crystal & symmetry & case & theory & remark & highest-frequency Γ mode without LO–TO splitting [1/cm] & measured \\
\hline
galena (lead sulphide) & #225 & [110], [001] shear strain component = +4.5% & r²SCAN+rVV10 & without LO-TO splitting & 75 & unstrained PbS (Fm-3m): highest zone-centre phonon 65 cm⁻¹ (at 300 K) \\
SbBiTeSe2 & #8 & - & DFT-LDA & without LO-TO splitting & 180 & SbBiTeSe2 (alloy, R-3m): highest zone-centre phonon 186.6 cm⁻¹ (5 K, Raman) \\